{"formula": "6H-SiC", "sg": "P63mc", "case": "(0001) in-plane biaxial strain of +4.5%, no out-of-plane cell relaxation", "xc": "WC", "effective mass of electrons [m0]": 0.39, "experiment": "unstrained SiC (6H, P63mc): electron mass 0.61 m_e"}
{"formula": "cubic LiCrRu2", "sg": "Fm-3m", "xc": "DFT-r2SCAN", "volume [Å³/atom]": 12}
{"formula": "cubic ordered SrSe0.25S0.75", "sg": "Pm-3m", "xc": "DFT-PBE", "directional harmonic mean hole mass ⟨1/m_h*⟩⁻¹ [m0]": 0.487}
{"formula": "orthorhombic YScAl2N4", "sg": "Pmm2", "case": "uniaxially strained by -3% along [100]", "xc": "DFT-PBEsol", "unit-cell parameter a [Å]": 2.967, "lattice parameter b [Å]": 4.579, "lattice constant c [Å]": 6.166, "crystal density [g/cm³]": 4.835, "average nearest-neighbor distance [Å]": 2.067, "shortest N–neighbor distance in the first coordination shell [Å]": 1.984}
{"formula": "monoclinic BaLaBiCl8", "sg": "C2", "xc": "vdW-DF-C09", "directional harmonic mean hole mass ⟨1/m_h*⟩⁻¹ [m0]": 1.630}
{"formula": "cubic Ba3PbS4", "sg": "Pm-3m", "xc": "MACE-MPA-0 (machine-learned potential)", "bulk elastic modulus [GPa]": 43}
{"formula": "rhombohedral Ta5Al2C3", "sg": "R-3m", "xc": "DFT-PBE", "unit-cell parameter a [Å]": 3.100, "lattice constant c [Å]": 49.87, "crystal density [g/cm³]": 11.94, "average nearest-neighbor distance [Å]": 2.327, "shortest C–neighbor distance in the first coordination shell [Å]": 2.183, "distance from C to its farthest first-shell neighbor [Å]": 2.223}
{"formula": "FeWN2", "sg": "P-6m2", "case": "+0.75% shear strain between [11-20] and [0001]", "xc": "DFT-PBEsol", "average DOS within approximately ±0.4 eV of the Fermi level [states/eV per atom]": 0.554, "highest spin moment of any atom [μB]": 2.392, "strain energy E_s [meV/atom]": 0.045, "shear stress [GPa]": 0.315}
{"formula": "LaAlO3", "sg": "Imma", "case": "+2.4% biaxial strain in the (001) plane", "xc": "DFT-PBEsol", "effective mass of electrons [m0]": 0.65}
{"formula": "tetragonal Cs2LiInBr6", "sg": "P4/mmm", "case": "P4/mmm-type order, 67% pairs of dissimilar atoms", "xc": "HSE06@PBE", "computed band-gap energy [eV]": 2.3}
{"formula": "Mg2ZnO3", "sg": "P-6m2", "case": "-1.2% uniaxial strain along [1-100]", "xc": "rigid-ion Morse (force field)", "strain energy E_s [meV/atom]": 0.256, "uniaxial stress (+ tensile, − compressive) [GPa]": -0.588}
{"formula": "monoclinic ZrSi3C2Ge2", "sg": "Pm", "xc": "DFT-PBEsol", "volume [Å³/atom]": 16}
{"formula": "trigonal Cs3Bi2Br9", "sg": "P-3m1", "case": "uniaxially strained by +4.5% along [1-100]", "xc": "DFT-PBEsol", "mean electronic dielectric constant ε_∞": 4.102, "direction-averaged n(0)": 2.025}
{"formula": "AuAg2NiIn", "sg": "R3m", "xc": "DFT-r2SCAN", "computed band-gap energy [eV]": 0.0}
{"formula": "monoclinic ordered MoSe1.75Te0.25", "sg": "Pm", "case": "biaxially strained by +4.5% in the (001) plane", "xc": "GFN1-xTB (tight binding)", "remark": "doubtful: it relaxed to a cell whose proportions differ from the given one's by over 8%", "directional harmonic mean hole mass ⟨1/m_h*⟩⁻¹ [m0]": 0.388, "strain energy E_s [meV/atom]": 34.20, "mean in-plane stress σ_∥ (positive = tensile) [GPa]": 5.658}
{"formula": "rutile (TiO2)", "case": "uniaxially strained by +4.5% along [110]", "xc": "DFT (LDA)", "volume [Å³/atom]": 10, "experiment": "unstrained TiO2 (P42/mnm): volume 10.39 Å³/atom (diffraction)"}
{"formula": "tetragonal ordered Ba0.5Sr0.5TiO3", "sg": "P4/mmm", "case": "biaxially strained by +3% in the (001) plane", "xc": "DFT-PBE", "strain energy E_s [meV/atom]": 20.58, "mean in-plane stress σ_∥ (positive = tensile) [GPa]": 8.407}
{"formula": "tetragonal Mg4As2Se", "sg": "P4/mmm", "xc": "DFT (LDA)", "volume [Å³/atom]": 22}
{"formula": "rhombohedral SiC4", "sg": "R3m", "case": "biaxially strained by -2% in the (0001) plane", "xc": "GFN1-xTB (tight binding)", "strain energy E_s [meV/atom]": 14.70, "mean in-plane stress σ_∥ (positive = tensile) [GPa]": -16.01}
{"formula": "tetragonal ordered Ba0.5Ca0.5FeO3", "sg": "P4/mmm", "case": "FM state", "xc": "SCAN", "highest spin moment of any atom [μB]": 3.296}
{"formula": "cubic Gd3Pd20As6", "sg": "Fm-3m", "xc": "PBE+U", "total magnetic moment per atom [μB per atom]": 0.7}
{"formula": "TiSSe", "case": "2D form, in the HfSSe lattice", "xc": "DFT-HSE06", "remark": "doubtful", "CBM depth below vacuum [eV]": 5.2}
{"formula": "MgZn2O3", "sg": "P3m1", "xc": "DFT-r2SCAN", "computed band-gap energy [eV]": 1.8, "experiment": "MgZn2O3 (alloy, P63mc): band gap 3.99 eV (film, optical transmission)"}
{"formula": "GaN", "case": "biaxially strained by -1.5% in the (11-20) plane", "xc": "MACE-MPA-0+D3(BJ) (machine-learned potential)", "frequency of the lowest Γ-point optical mode (negative values denote imaginary frequencies) [cm^-1]": 131.1}